Simulation summary

Calculations on NiPdGeSi in No. 6 (at 6 gigapascals) with DFT (r2SCAN) yield a lattice constant a of 5.418 Å, a lattice constant b of 3.391 Å, a lattice constant c of 11.81 Å, a density of 8.136 g/cm³, a mean distance to the nearest neighbour of 2.343 Å and a shortest distance from Ge to its first shell of neighbours of 2.340 Å.
With DFT-PBE, we obtain for Ho3Mn4Sn4 in Immm a lattice constant a of 3.642 Å, a lattice constant b of 4.580 Å and a lattice constant c of 28.88 Å.
With DFT (r2SCAN), we obtain for Ba2PbSnO6 in I4/m (at 6 GPa) a lattice constant a of 5.854 Å, a lattice constant c of 8.395 Å, a density of 8.040 g/cm³, a mean distance to the nearest neighbour of 2.196 Å and a mean distance from the Ba site to its 8 nearest neighbours of 2.842 Å.
With PBE+U, we obtain for Gd3Zn2Si3 in Cmcm a lattice constant a of 4.212 Å, a lattice constant b of 10.81 Å and a lattice constant c of 14.29 Å.
With DFT (LDA), we obtain for SnAg3 in No. 187 (at 2.5 gigapascals) a lattice constant a of 2.981 Å, a lattice constant c of 9.181 Å, a density of 10.40 g/cm³, a mean distance to the nearest neighbour of 2.827 Å, a shortest distance from Sn to its first shell of neighbours of 2.953 Å and a longest distance from Sn to its first shell of neighbours of 2.981 Å. Experimentally, SnAg3 (Pmmn) at ambient pressure has a density of 9.83 g/cm³ (aged filings).
With DFT-PBEsol, we obtain for VAu4O4 in No. 121 (+2% [001] uniaxial strain) a lattice constant a of 8.091 Å, a lattice constant c of 4.108 Å, a density of 11.15 g/cm³, a mean distance to the nearest neighbour of 1.957 Å, a shortest distance from O to its first shell of neighbours of 1.733 Å and a longest distance from O to its first shell of neighbours of 1.733 Å.
Calculations on ordered SnPtS3.5Se0.5 in No. 8 with DFT-PBE yield a lattice constant a of 12.65 Å, a lattice constant b of 7.287 Å, a lattice constant c of 7.443 Å, a density of 5.513 g/cm³, a mean distance to the nearest neighbour of 2.446 Å and a β of the conventional cell of 125.2 °.
With DFT-PBE, we obtain for Ru2PAs in Pmc21 a lattice constant a of 3.208 Å, a lattice constant b of 6.472 Å, a lattice constant c of 5.675 Å, a density of 8.684 g/cm³, a mean distance to the nearest neighbour of 2.325 Å and a shortest distance from Ru to its first shell of neighbours of 2.258 Å.
With DFT-PBEsol, we obtain for ordered Ge0.25Si0.75 in No. 115 a lattice constant a of 3.880 Å, a lattice constant c of 5.476 Å, a density of 3.160 g/cm³, a mean distance to the nearest neighbour of 2.366 Å, a shortest distance from Ge to its first shell of neighbours of 2.391 Å and a longest distance from Ge to its first shell of neighbours of 2.391 Å.
Calculations on NiCoGeSi in No. 11 (under biaxial strain of -1% in the (010) plane) with DFT-PBEsol yield a lattice constant a of 5.189 Å, a lattice constant b of 3.259 Å, a lattice constant c of 5.776 Å, a density of 7.423 g/cm³, a mean distance to the nearest neighbour of 2.278 Å and a shortest distance from Ni to its first shell of neighbours of 2.281 Å.
Calculations on FeMnBi2O6 in No. 146 (under biaxial strain of +2% in the (0001) plane) with DFT-PBEsol yield a lattice constant a of 5.601 Å, a lattice constant c of 13.08 Å, a density of 8.759 g/cm³, a mean distance to the nearest neighbour of 2.034 Å, a shortest distance from O to its first shell of neighbours of 1.936 Å and a longest distance from O to its first shell of neighbours of 2.096 Å.
Calculations on SiGe in Pmma (at 6 GPa) with DFT-PBEsol yield a lattice constant a of 3.844 Å, a lattice constant b of 3.856 Å, a lattice constant c of 5.430 Å, a density of 4.156 g/cm³, a mean distance to the nearest neighbour of 2.338 Å and a shortest distance from Si to its first shell of neighbours of 2.319 Å.
With DFT-PBE, we obtain for Sn4GeSTe4 in R3m a lattice constant a of 4.382 Å, a lattice constant c of 55.19 Å, a density of 5.916 g/cm³, a mean distance to the nearest neighbour of 2.983 Å, a shortest distance from S to its first shell of neighbours of 2.821 Å and a longest distance from S to its first shell of neighbours of 3.060 Å.
Calculations on MnBaSb2 in No. 139 with DFT-PBEsol yield a lattice constant a of 4.384 Å, a lattice constant c of 24.11 Å, a density of 6.247 g/cm³, a mean distance to the nearest neighbour of 3.001 Å, a shortest distance from Ba to its first shell of neighbours of 3.534 Å and a longest distance from Ba to its first shell of neighbours of 3.925 Å. Experiment gives MnBaSb2 (I4/mmm) a = 4.53, c = 24.34 Å (diffraction).
With DFT-PBEsol, we obtain for Pt3Zn3Sn2 in P-6m2 (+3% biaxial strain in the (0001) plane) a lattice constant a of 6.241 Å, a lattice constant c of 4.040 Å, a density of 12.41 g/cm³, a mean distance to the nearest neighbour of 2.666 Å, a shortest distance from Sn to its first shell of neighbours of 2.748 Å and a longest distance from Sn to its first shell of neighbours of 3.128 Å.
With DFT (r2SCAN), we obtain for Sc2CdTe4 in No. 82 (-4.5% [001] uniaxial strain) a lattice constant a of 6.522 Å, a lattice constant c of 12.19 Å, a density of 4.564 g/cm³, a mean distance to the nearest neighbour of 2.804 Å, a shortest distance from Cd to its first shell of neighbours of 2.855 Å and a longest distance from Cd to its first shell of neighbours of 2.855 Å.
Calculations on Cu3In2AlO6 in C2/m with DFT-PBEsol yield a lattice constant a of 11.55 Å, a lattice constant b of 3.137 Å, a lattice constant c of 9.386 Å, a density of 6.066 g/cm³, a mean distance to the nearest neighbour of 1.890 Å and a β of the conventional cell of 119.0 °.
Calculations on InGa2PAs2 in P3m1 (+3% uniaxial strain along [11-20]) with DFT-PBE yield a lattice constant a of 4.110 Å, a lattice constant c of 10.08 Å, a density of 4.809 g/cm³, a mean distance to the nearest neighbour of 2.494 Å, a shortest distance from In to its first shell of neighbours of 2.579 Å and a longest distance from In to its first shell of neighbours of 2.609 Å.
Calculations on Ga2Al3AsSb4 in Imm2 with DFT-PBE yield a lattice constant a of 4.336 Å, a lattice constant b of 4.343 Å, a lattice constant c of 30.61 Å, a density of 4.508 g/cm³ and a mean distance to the nearest neighbour of 2.642 Å.
Calculations on MnRbAsO4 in No. 62 with PBE+U yield a lattice constant a of 9.337 Å, a lattice constant b of 5.852 Å and a lattice constant c of 10.38 Å.
Calculations on AlFeBi2O6 in No. 123 (at 6 gigapascals) with DFT-PBEsol yield a lattice constant a of 3.725 Å, a lattice constant c of 7.510 Å, a density of 9.510 g/cm³, a mean distance to the nearest neighbour of 2.018 Å, a shortest distance from O to its first shell of neighbours of 1.862 Å and a longest distance from O to its first shell of neighbours of 1.889 Å.
With DFT-PBE, we obtain for Hg2La in No. 191 (under biaxial strain of -3% in the (0001) plane) a lattice constant a of 4.933 Å, a lattice constant c of 3.768 Å, a density of 11.30 g/cm³, a mean distance to the nearest neighbour of 3.037 Å, a shortest distance from La to its first shell of neighbours of 3.415 Å and a longest distance from La to its first shell of neighbours of 3.768 Å. Measurements on unstrained Hg2La (P6/mmm) find a = 4.958, c = 3.64 Å (diffraction).
With DFT-PBEsol, we obtain for Zn2MgO3 in No. 119 (under biaxial strain of +2.4% in the (001) plane) a lattice constant a of 3.315 Å, a lattice constant c of 12.98 Å, a density of 4.728 g/cm³, a mean distance to the nearest neighbour of 1.978 Å, a shortest distance from Zn to its first shell of neighbours of 1.980 Å and a longest distance from Zn to its first shell of neighbours of 1.982 Å.
Calculations on TiAl2SrO6 in No. 121 with DFT-PBE yield a lattice constant a of 5.258 Å, a lattice constant c of 7.337 Å, a density of 4.673 g/cm³ and a mean distance to the nearest neighbour of 1.971 Å.